L21 LuAu₂In; r2SCAN; near-Fermi-level density of states (DOS, window half-width ≈ 0.2 eV): 0.397 states/eV per atom; average Fermi velocity: 9.455 10⁵ m/s
scandium indium aluminum nitride (Sc₃InAlN₅) [Cm], (010) slab, 6.7 Å thick film; PET-MAD-S 1.6+D3(BJ) (machine-learned potential); surface energy: 1.55 J m⁻²
Ni2GeSi [Pmc21], (010) surface, 16.9 Å film; r2SCAN+rVV10 (remark: doubtful: it includes the strain energy of another functional's geometry); surface energy: 2.44 J m⁻²
cuprite-type Ag2O [Pn-3m], (111) surface, 5.4 Å film; SevenNet-0 (machine-learned potential); surface energy: 0.46 J m⁻²
cadmium mercury sulfide (CdHgS₂) [P3m1], (11-20) slab, 8.4 Å thick film; PBE; ionization energy: 5.95 eV
Al₂PAs [P-4m2]; r2SCAN; hole effective mass (harmonic mean over directions): 0.312 m_0
barium strontium titanium oxide (Ba₂SrTi₃O₉) [P3m1]; PBEsol; electron effective mass m*: 0.81 m_0
antimony telluride (Sb₂Te₃) [R-3m], free-standing 2D crystal, number of layers: 3; LDA; calculated band gap Eg: 0.23 eV; vs lab value: bulk Sb2Te3 (R-3m): band gap = 0.28 eV
tin germanide (SnGe₂) [P-3m1], (11-20) slab, hydrogen-terminated film, 6.4 Å thick; LDA; ionization energy: 4.52 eV
arsenic triselenide (As₂Se₃) [R-3m], free-standing 2D crystal, number of layers: 2; r2SCAN+rVV10; conduction band minimum below the vacuum level: 4.62 eV
Cd2SeTe [P3m1], (11-20) surface, 4.5 Å film; PBEsol; conduction band minimum below the vacuum level: 3.52 eV
WMoSeTe3 [P3m1], neutral W-on-Te antisite (site 1 of 3), 24-atom cell, from the pure elements; rev-vdW-DF2; ΔEf: 4.60 eV
In₃Al₂P₂As₃ [Cm], neutral aluminum-on-indium antisite (AlIn) (next to 4 As), vs. pure elements, 30 atoms/cell; PBEsol (remark: doubtful: it includes the strain energy of another functional's geometry); ΔEf: -0.49 eV
Si₄Sn₃Ge [P-43m]; PET-OMAD-S (machine-learned potential); longitudinal wave velocity of the polycrystalline aggregate: 4.852 km s⁻¹; polycrystalline transverse sound velocity: 2.689 km s⁻¹; Debye temperature from elastic wave velocities: 303.4 K
magnesium cadmium sulfide (Mg₄CdS₅) [R3m], (11-20) slab, 6.1 Å thick film; PBE; surface energy: 0.54 J m⁻²
gallium(III) selenide (Ga₂Se₃), (010)-oriented slab, approximately 12 Å thick; HSE06@PBE; calculated band gap Eg: 2.15 eV